DFT results

- hcp cobalt metal, parallel (FM) spin order: PBEsol volume 10 Å³ per atom; vs observed: Co (P63/mmc): volume = 11.08 Å³/atom (diffraction)
- hexagonal CrZr<sub>6</sub>Sb<sub>2</sub> (P-62m), -1% uniaxial strain parallel to [1-100]: r2SCAN volume 22 Å³ per atom
- orthorhombic TaW<sub>3</sub>S<sub>6</sub>Te<sub>2</sub> (Imm2): r2SCAN+D3(BJ) volume 20 Å³ per atom
- trigonal WMnPbO<sub>6</sub> (P312): BEEF-vdW volume 14 Å³ per atom